Calculated properties

O₈SiZr₃ in I4̄2m, no. 121 / GGA-PBEsol / formation enthalpy -3.34 eV/atom
FeN₄ (iron tetranitride) in P1̄, no. 2 / mBEEF / DOS near EF (about ±0.2 eV) 0.080 states/eV per atom / maximum spin magnetic moment on a single atom 0.000 Bohr magnetons
HfMgO₆Y₂ in R3̄, no. 148 / PET-OMAD-S+D3(BJ) (machine-learned potential) / C44 41.02 GPa / Poisson's ratio from the Hill-averaged bulk and shear moduli 0.261 / polycrystalline longitudinal elastic wave velocity vl 5.396 km s⁻¹ / isotropic aggregate VS 3.067 km s⁻¹ / θD from elastic constants 442.4 K
GeLa₂Ru₂Si in P4mm, no. 99 / GGA-PBEsol / formation enthalpy -0.75 eV/atom
Mg₂Pb₂S₃Se in R3̄m, no. 166 / GGA-PBEsol / atomic volume 22.1 Å³ per atom
Br₂CdI₂Pb in C2/m, no. 12 / r²SCAN+D3(BJ) (remark: without LO-TO splitting) / highest Γ-point phonon frequency 136 cm⁻¹
S₂Sb₂Te in R3̄m, no. 166, biaxial ε∥ = +0.75%, (0001) plane / r²SCAN+D4 / strain energy 0.933 meV per atom / direction-averaged in-plane stress σip (positive for tension) 0.729 GPa
Ba₂CdO₆W in I4/m, no. 87, under 2 GPa pressure / SevenNet-l3i5 (machine-learned potential) / atomic volume 15.1 Å³ per atom
L12 Rh₃Ta, uniaxial strain ∥ [001]: -2.4% / HSE / calculated band-gap energy 0.00 eV
CdZn3S3Se in Pmm2 / GGA-PBEsol (remark: without LO-TO splitting) / highest Γ-point phonon frequency 317 cm⁻¹
C15 Ni₂Sc / HSE12s / atomic volume 13.4 Å³ per atom; vs expt.: volume 13.72 Å³/atom (diffraction)
Ag₃LiS₂ in R3̄m, no. 166 / LC-ωPBE / calculated Eg^dir 7.798 eV
CaN6 in P21/m / vdW-DF / formation enthalpy -0.25 eV/atom; vs expt.: CaN6 (Fddd): formation enthalpy 3.5 kcal/mol (298 K)
AgCsMgTe₂ in I4̄m2, no. 119, under uniaxial strain of +3% in the [100] direction, other dimensions fixed / r²SCAN (remark: without LO-TO splitting) / highest Γ-point phonon frequency 242 cm⁻¹
Ge₃P₄ in P31c, no. 159 / r²SCAN / highest zone-center phonon frequency of the computed cell 406.0 cm⁻¹
AlBHfPbSe₆ in R3, no. 146 / LAK / calculated band-gap energy 1.87 eV
Br₂GeY₂ in C2/m, no. 12 / rVV10 / atomic volume 29.2 Å³ per atom
BP (boron phosphide) in P6̄m2, no. 187, under uniaxial strain of -3% in the [11̄00] direction, other dimensions fixed / rVV10 / strain energy 19.22 meV per atom / applied uniaxial stress (σ > 0 for tension) -12.59 GPa
AuFRaSe in P4/nmm, no. 129 / mBJ / hole effective mass mh* harmonically averaged over directions 0.801 m₀
CsSiTe₃ in P1̄, no. 2 / GGA-PBEsol / atomic volume 37.9 Å³ per atom
Cd₃S₃Te₂Zn₂ in C2, no. 5 / GLLB-SC / calculated band-gap energy 1.82 eV
LiCu2BiS4 in I-42m, -1.5% biaxial strain in the (001) plane / HSE / atomic volume 20.8 Å³ per atom
Li₂SiSrTe₄ in I222, no. 23 / GGA-PBEsol / hole effective mass mh* harmonically averaged over directions 0.416 m₀ / Voigt–Reuss–Hill shear modulus 14.07 GPa / E_Hill 36.36 GPa / Poisson's ratio from the Hill-averaged bulk and shear moduli 0.292 / polycrystalline longitudinal elastic wave velocity vl 3.230 km s⁻¹
CrIn₃Ni₂O₆ in C2/m, no. 12 / GGA-PBEsol / atomic volume 12.2 Å³ per atom
VB₂ (vanadium diboride) in R3̄m, no. 166 / GGA-PBEsol / DOS near EF (about ±0.2 eV) 0.495 states/eV per atom / average electron speed at the Fermi level 4.261 10⁵ m/s / Voigt–Reuss–Hill shear modulus 170.9 GPa / E_Hill 418.3 GPa / C11 393.6 GPa / C12 191.8 GPa; vs expt.: VB2 (P6/mmm): Young's modulus 510 GPa
Li2CdSiSe2Te2 in Fmm2 / HSE / calculated band-gap energy 1.82 eV
AuW₅ in Cmmm, no. 65 / HSE / lowest zone-centre optic mode frequency (negative when imaginary) 30.09 cm⁻¹
BeHg₃Te₄ in I4̄2m, no. 121 / PET-OMat-S (machine-learned potential) / atomic volume 32.7 Å³ per atom
Ga₂SeTe in R3m, no. 160 / TASK / hole effective mass mh* harmonically averaged over directions 0.475 m₀
AgGe₂SrZn in I4̄m2, no. 119 / optPBE-vdW / formation enthalpy -0.38 eV/atom
K2ZrTeO6 in Fm-3m / MGGAC / calculated band-gap energy 3.55 eV
Mg₃Te₅Zn₂ in I4̄m2, no. 119 / GGA-PBEsol / atomic volume 31.2 Å³ per atom